First-principles data

With MACE-MPA-0 (machine-learned potential), we obtain for ZrTi3N4 (space group P4/mmm) a formation energy of -1.72 eV per atom. Calculations on Ba6GaBiO2 (space group P4/mmm, no. 123) with PBE+D3(BJ) (remark: doubtful: it includes the strain energy of another functional's geometry) yield a formation energy of -1.43 eV per atom. Calculations on Ba2SrHfTi2O9 (space group P3m1, no. 156) with WC (remark: doubtful: it includes the strain energy of another functional's geometry) yield a formation energy of -3.26 eV per atom. With r2SCAN meta-GGA, we obtain for W4S5SeTe2 (space group Cm, no. 8) (remark: doubtful: it includes the strain energy of another functional's geometry) a formation energy of -0.61 eV per atom. With DFT-LDA, we obtain for SnSi7Ge3C5 (space group Cm, no. 8) a formation energy of 0.38 eV per atom. Calculations on VNbC2 (space group P-6m2, no. 187) with DFT (PBE) (remark: doubtful: it includes the strain energy of another functional's geometry) yield a formation energy of -0.11 eV per atom. Calculations on Mg2GeSiN4 (space group Pc, no. 7) with SevenNet-0 (machine-learned potential) yield a formation energy of -0.92 eV per atom. Calculations on PtNiGe2 (space group Pmc2_1, no. 26) with DFT (PBEsol) (remark: doubtful: it includes the strain energy of another functional's geometry) yield a formation energy of -0.43 eV per atom. Calculations on Hf2TiSiO8 (space group Pm, no. 6) with DFT (PBE) (remark: doubtful: it includes the strain energy of another functional's geometry) yield a formation energy of -2.98 eV per atom. With DFT (PBEsol), we obtain for ZrRuN2 (space group R-3m, no. 166) (remark: doubtful: it includes the strain energy of another functional's geometry) a formation energy of -0.95 eV per atom. With DFT-LDA, we obtain for Cd6SeSTe4 (space group P3, no. 143) a formation energy of -0.43 eV per atom. With DFT-LDA, we obtain for an ultrathin sheet of CeZrO2S2 (space group R3m, no. 160) (1-layer slab) a formation energy of -2.68 eV per atom. With r²SCAN+D3(BJ)-ATM, we obtain for Ga2AlAs3 (space group Imm2, no. 44) a formation energy of -0.50 eV per atom. Calculations on Ga4TeSeS2 (space group Pm, no. 6) with rSCAN yield a formation energy of -0.58 eV per atom. Calculations on Zr3WCo2Si3 (space group Amm2) with DFT (PBEsol) yield a formation energy of -0.76 eV per atom. With RPBE, we obtain for TiSnS4 (space group Imma, no. 74) (remark: doubtful: it includes the strain energy of another functional's geometry) a formation energy of -0.65 eV per atom. With DFT-LDA, we obtain for Cs2NaAlH6 (space group Fm-3m) a formation energy of -0.31 eV per atom. With LAK, we obtain for Ti3ZrO8 (space group P-42m) (remark: doubtful: it includes the strain energy of another functional's geometry) a formation energy of -3.39 eV per atom. When AgCl (Fm-3m) is measured, the formation enthalpy is -127.07 kJ/mol, or -0.65849 eV/atom (298.15 K). With DFT (PBE), we obtain for B1 silver(I) chloride a formation energy of -0.46 eV per atom. With DFT (PBEsol), we obtain for a sheet of Ti3SSe5 (remark: doubtful: it includes the strain energy of another functional's geometry) a formation energy of -1.02 eV per atom. Calculations on Al5P3As2 (space group Imm2) with DFT (PBEsol) yield a formation energy of -0.52 eV per atom. With r²SCAN+D3(BJ), we obtain for BiAsSb2S6 (space group Cm) a formation energy of -0.31 eV per atom. Calculations on CoAgAs4 (space group P2_1/c, no. 14) with PET-OMat-S (machine-learned potential) yield a formation energy of -0.01 eV per atom. Calculations on Cs2AgInCl6 double perovskite (space group Fm-3m) with DFT-LDA yield a formation energy of -1.69 eV per atom. Calculations on MoSTe (space group Cm, no. 8) with PET-OMAD-S+D3(BJ) (machine-learned potential) yield a formation energy of -0.64 eV per atom. Calculations on PdIr3Co12 (space group P-6m2) with SevenNet-l3i5 (machine-learned potential) yield a formation energy of 0.04 eV per atom. Calculations on tantalum diselenide (space group P6_3/mmc, no. 194) with PBE+D3(BJ) yield a formation energy of -0.81 eV per atom. With r2SCAN meta-GGA, we obtain for an ultrathin sheet of ZrSn2Se6 a formation energy of -0.75 eV per atom. With DFT-LDA, we obtain for In2GaSb3 (space group Imm2, no. 44) (remark: doubtful: it includes the strain energy of another functional's geometry) a formation energy of -0.11 eV per atom. Calculations on V3Sb2 (space group R-3m, no. 166) with PET-MAD-S 1.6 (machine-learned potential) yield a formation energy of -0.20 eV per atom. Calculations on In4AlGa3S4Se4 (space group Pm, no. 6) with r²SCAN+D4 (remark: doubtful: it includes the strain energy of another functional's geometry) yield a formation energy of -0.73 eV per atom. Experiment gives YTaO4 (P2/c) a formation enthalpy of -2067 kJ/mol (M' monoclinic, powder, 298 K, oxide melt solution calorimetry with literature oxide enthalpies). With DFT (PBEsol), we obtain for M'-yttrium tantalate (space group P2/c, no. 13) a formation energy of -3.37 eV per atom.